Si2 Y1 in C2/m; HSE12+SOC; average volume per atom 21.7 Å³/atom; vs experiment: Si2 Y1 (P6/mmm): volume = 17.71 Å³/atom (diffraction)
Ge2 Ni1 Zr1 in P4/nmm; vdW-DF3-opt1; average volume per atom 15.9 Å³/atom
ordered CdSn0.5Si0.5Bi2 in I-42m; MACE-MPA-0 (machine-learned potential); average volume per atom 37.0 Å³/atom
Ta4 V3 in P6/mmm; DFT-PBEsol; average volume per atom 15.8 Å³/atom
Ac1 K2 Sc1 Se4 in P2/m; DFT-PBEsol; average volume per atom 29.5 Å³/atom
Na1 S1 Se1 Tl1 in I212121; DFT-PBEsol; average volume per atom 29.5 Å³/atom
Al3 Ga2 In2 Sb7 in R3m; DFT-r2SCAN; average volume per atom 30.9 Å³/atom
Au1 Ca1 Sb1 Sr1 in F-43m, +1.5% strain applied along the [100] axis; DFT-PBEsol; average volume per atom 27.4 Å³/atom
Nb2 P3 in P-6m2; r²SCAN+SOC; average volume per atom 17.0 Å³/atom
Bi1 Co1 S1 in Pmn21, biaxial ε_∥ = +2.25%, (010) plane; DFT-r2SCAN; average volume per atom 18.7 Å³/atom
ordered Mg0.75Zn0.25Se0.25Te0.75 in Cm; HISS; average volume per atom 30.4 Å³/atom
PbSnSe2 in P4/nmm; DFT-PBEsol; average volume per atom 27.3 Å³/atom